## GeSi₂Sn (I2₁2₁2₁)
r2SCAN results
lattice constant a: 5.763 Å
lattice constant b: 5.763 Å
lattice constant c: 11.60 Å

## AlB₂BiO₆ (C2), Ge dopant on an Al site, 1-in-4 replacement
PBEsol results
lattice constant a: 7.185 Å
lattice constant b: 5.969 Å
lattice constant c: 7.005 Å
mean distance from the doped site to its 4 nearest neighbours: 1.752 Å
change in volume per atom: 1.220 %

## Ba3SrPt2O9 (P-3m1), K substituting for Ba (9-fold site), 1 in 6
r2SCAN results
lattice constant a: 5.887 Å
lattice constant c: 7.434 Å
mean distance from the doped site to its 9 nearest neighbours: 2.965 Å
change in volume per atom: -0.372 %

## BiCuZn, Se dopant on a Bi site in a sheet, 1-in-8 replacement
r2SCAN results
lattice constant a: 3.205 Å
lattice constant b: 3.925 Å
height between the outermost atoms: 6.417 Å
mean distance from the doped site to its 6 nearest neighbours: 2.767 Å
change in area per atom: 0.020 %

## AgTlRhF6 (P312)
r2SCAN results
lattice constant a: 5.901 Å
lattice constant c: 5.329 Å

## GeN₃Ti₄ (P6₃/mmc), In dopant on a Ge site, In doping level: 25%
r2SCAN results
lattice constant a: 3.011 Å
lattice constant c: 22.98 Å
mean distance from the doped site to its 12 nearest neighbours: 2.993 Å
change in volume per atom: 1.622 %

## spinel Mg₂O₄V, Nb dopant on a Mg site, 1-in-8 replacement
PBEsol results
lattice constant a: 8.400 Å
mean distance from the doped site to its 6 nearest neighbours: 2.047 Å
change in volume per atom: 2.636 %

## B2 CoGa, W dopant on a Ga site, 1-in-16 replacement
r2SCAN results
lattice constant a: 2.865 Å
mean distance from the doped site to its 8 nearest neighbours: 2.468 Å
change in volume per atom: 2.236 %

## Pt₃Ru₂ (R3̄m)
r2SCAN results
lattice constant a: 2.726 Å
lattice constant c: 34.04 Å

## AlCu₇ (Fm3̄m), Ga dopant on an Al site, 1-in-4 replacement
r2SCAN results
lattice constant a: 7.225 Å
mean distance from the doped site to its 12 nearest neighbours: 2.560 Å
change in volume per atom: 0.029 %

## Na₂O₄Pd₃ (Immm), Cu dopant on a Pd site (site 2 of 2), 1-in-12 replacement
PBEsol results
lattice constant a: 3.038 Å
lattice constant b: 5.423 Å
lattice constant c: 13.13 Å
mean distance from the doped site to its 4 nearest neighbours: 1.985 Å
change in volume per atom: -0.921 %

## Cd3ZnO4 (Cmmm)
r2SCAN results
lattice constant a: 6.529 Å
lattice constant b: 9.158 Å
lattice constant c: 3.280 Å

## NbS₂Se₆W₃ (Imm2)
r²SCAN+rVV10 results
lattice constant a: 3.311 Å
lattice constant b: 25.68 Å
lattice constant c: 5.736 Å

## Cu₂Yb (P6₃/mmc), Au dopant on a Cu site (site 2 of 2), Au doping level: 12.5%
r2SCAN results
lattice constant a: 5.236 Å

## Cs₂IrO₆Pd (P3̄m1)
r2SCAN results
remark: not the ground state
lattice constant a: 6.365 Å
lattice constant c: 5.276 Å

## Hf₃NZr₆ (Cmc2₁), C dopant on a N site, 1-in-4 replacement
r2SCAN results
lattice constant a: 9.732 Å
lattice constant b: 16.96 Å
lattice constant c: 5.151 Å
mean distance from the doped site to its 6 nearest neighbours: 2.261 Å
change in volume per atom: 0.396 %

## Co₂P₂Y (P3̄m1)
r2SCAN results
lattice constant a: 3.717 Å
lattice constant c: 6.350 Å

## Mo₂Si₅Ti₄ (C2/c), Sb dopant on a Si site (next to 4 Mo, 3 Si and 3 Ti), 1-in-20 replacement
r2SCAN results
lattice constant a: 9.246 Å
lattice constant b: 16.57 Å
lattice constant c: 5.039 Å
mean distance from the doped site to its 10 nearest neighbours: 2.750 Å
change in volume per atom: 1.481 %

## CoTi (Immm)
r2SCAN results
lattice constant a: 2.890 Å
lattice constant b: 3.990 Å
lattice constant c: 13.56 Å
density: 6.805 g/cm³
mean distance to the nearest neighbour: 2.439 Å
mean distance from Co to its 11 nearest neighbours: 2.626 Å

## PtTa (Cmcm)
r2SCAN results
lattice constant a: 2.804 Å
lattice constant b: 10.38 Å
lattice constant c: 4.573 Å
density: 18.77 g/cm³
mean distance to the nearest neighbour: 2.725 Å
shortest distance between two atoms: 2.725 Å

## CoEuGe₃ (I4mm), Sb dopant on a Ge site (6-fold site), 1-in-15 replacement
PBEsol results
lattice constant a: 4.274 Å
lattice constant c: 9.828 Å
mean distance from the doped site to its 2 nearest neighbours: 2.421 Å
change in volume per atom: 2.087 %

## CsCl-type AgCd
r2SCAN results
lattice constant a: 3.352 Å
lab value: a = 3.332 Å (X-ray powder photographs)

## AgZnGaSe3 (Cm)
r2SCAN results
lattice constant a: 13.56 Å
lattice constant b: 4.008 Å
lattice constant c: 5.928 Å

## InN₈Sc₅Y₂ (R3m)
r2SCAN results
lattice constant a: 3.273 Å
lattice constant c: 63.83 Å